Computed values

1. cubic GaPdRhNi (space group F-43m): OFR2 DOS near EF (about ±0.2 eV) 0.995 states/eV per atom, mean magnitude of the group velocity on the Fermi surface 1.908 10⁵ m/s, degree of spin polarisation around EF -73.17 %, maximum spin magnetic moment on a single atom 0.676 Bohr magnetons
2. cubic selenium disulfide (SeS₂) (space group Pa-3): PET-OMat-S (machine-learned potential) (remark: doubtful: it includes the strain energy of another functional's geometry) E_f 0.55 eV atom⁻¹
3. rhombohedral C₁₂H₁₂CrO₆ (space group R3): PET-OMAD-S+D3(BJ) (machine-learned potential) V/N 9.8 A^3/atom; vs observed: volume 10.30 Å³/atom (293 K, diffraction)
4. Co2Pt5Ge3Si5 (space group R3m): GGA-PBEsol cell parameter a 3.610 Å, length of lattice vector c 63.10 Å, ρ_calc 10.15 g/cm³, average nearest-neighbor distance ⟨dNN⟩ 2.387 Å
5. Mg2NiO3 (space group P-3m1): DFT-LDA calculated electronic band gap 0.84 eV
6. orthorhombic MgCs₂ClI₃ (space group Immm): BEEF-vdW conduction-band effective mass 0.43 m_0
7. Ga4NP2As (space group Cm): PET-OMat-S (machine-learned potential) V/N 18.9 A^3/atom
8. hexagonal Au₅Mo (space group P-62m), +2% biaxial strain parallel to (0001): HSE calculated electronic band gap 0.00 eV
9. tetragonal PdCo₂Si₂ (space group P4/mbm): WC (remark: doubtful: it includes the strain energy of another functional's geometry) E_f -0.58 eV atom⁻¹
10. γ-Ta₂Ba₄O₉ (space group P6₃/m): WC calculated electronic band gap 4.07 eV
11. Na2Li2ZrS2O2 (space group C2/m): GGA-PBEsol V/N 14.8 A^3/atom
12. tetragonal TlNa₂Cl₅ (space group I4mm): DFT-LDA V/N 32.6 A^3/atom
13. hexagonal diantimony trioxide (Sb₂O₃) (space group P6₃mc), under 8 GPa pressure: MS-B86bl directionally averaged hole effective mass (harmonic mean) 0.772 m_0
14. rhombohedral zinc metastannate (ZnSnO₃) (space group R32), at the lattice parameters of ZnPbO₃: GGA-PBEsol single-crystal elastic constant C33 194.1 GPa, single-crystal elastic constant C44 32.92 GPa, νH 0.357, polycrystalline longitudinal sound velocity 5.022 km s⁻¹, aggregate shear-wave velocity VS 2.369 km s⁻¹, θD from elastic constants 343.5 K
15. trigonal Mo₃NbCN₃ (space group P3m1): TPSS DOS near EF (about ±0.2 eV) 0.334 states/eV per atom
16. trigonal ordered Ge₀.₂Sn₀.₈S₁.₄Se₀.₆ (space group P3m1), at the lattice parameters of ZrSn₄S₇Se₃: evGW0@PBEsol calculated electronic band gap 0.89 eV
17. tetragonal CoFeRu₄Sc₆ (space group P4/mmm), +3% [100] uniaxial strain: GGA-PBEsol length of lattice vector c 18.68 Å, ρ_calc 6.919 g/cm³, average nearest-neighbor distance ⟨dNN⟩ 2.725 Å, minimum first-shell distance around Ru 2.709 Å, distance from Ru to its farthest first-shell neighbor 3.243 Å, mean ε_trans -0.814 %
18. orthorhombic Cu₂Rh₅ (space group Immm): r²SCAN ρ_calc 11.54 g/cm³, average nearest-neighbor distance ⟨dNN⟩ 2.628 Å, cell parameter a 2.685 Å, unit-cell parameter b 3.725 Å, length of lattice vector c 18.47 Å, average Rh-site bond length (12 nearest neighbors) 2.653 Å
19. murdochite-type MnMg₆O₈: GGA-PBEsol V/N 9.8 A^3/atom
20. NaLiMoO4 (space group I-4): PET-OMat-S (machine-learned potential) (remark: without LO-TO splitting) highest Γ-point phonon frequency 828 cm^-1
21. orthorhombic IrPd₄RuSi₃ (space group Amm2): MACE-MPA-0 (machine-learned potential) V/N 14.2 A^3/atom
22. trigonal VMnCsF₆ (space group P-31c): r²SCAN calculated electronic band gap 0.00 eV
23. NpRu2Si2 (space group I4/mmm): rMS-RPBEl net magnetic moment μ 0.65 μB/atom
24. orthorhombic AlCuPt₂ (space group Pmmm): SevenNet-0 (machine-learned potential) θD from elastic constants 215.5 K
25. CuBiO2 (space group Pma2): r²SCAN+D3(BJ) (remark: doubtful: it includes the strain energy of another functional's geometry) E_f -0.78 eV atom⁻¹
26. orthorhombic AlGa₂NiRu₂Ti₃ (space group Amm2): r²SCAN DOS near EF (about ±0.2 eV) 0.667 states/eV per atom
27. orthorhombic ordered Cs₀.₅Na₀.₅BiTi₂O₆ (space group Amm2), -1.5% biaxial strain parallel to (001): r²SCAN (remark: doubtful) conduction-band effective mass 0.57 m_0
28. monoclinic CdAu₂GeS₃Te (space group Cm): vdW-DF-cx DOS near EF (about ±0.2 eV) 0.030 states/eV per atom
29. triclinic C₁₆H₁₆N₂S₄ (space group P-1), under 2 GPa pressure: optB88-vdW (remark: doubtful) directionally averaged hole effective mass (harmonic mean) 4.314 m_0
30. tetragonal PdIrSi (space group P4/nmm): SevenNet-l3i5 (machine-learned potential) single-crystal elastic constant C11 249.2 GPa, single-crystal elastic constant C12 249.4 GPa, single-crystal elastic constant C13 163.9 GPa, single-crystal elastic constant C33 414.6 GPa, single-crystal elastic constant C44 19.02 GPa
31. monoclinic potassium tetratitanate (K₂Ti₄O₉) (space group C2/m), -1.2% [010] uniaxial strain: r²SCAN calculated minimum direct band gap 3.669 eV; vs observed: unstrained K2Ti4O9 (C2/m): band gap 3.54 eV (optical absorption edge)
32. V2Ta4C3N3 (space group P3m1), on the lattice of V2W4C3N3: r²SCAN single-crystal elastic constant C33 917.9 GPa, single-crystal elastic constant C44 172.8 GPa, νH 0.272, polycrystalline longitudinal sound velocity 7.340 km s⁻¹, aggregate shear-wave velocity VS 4.106 km s⁻¹, θD from elastic constants 634.5 K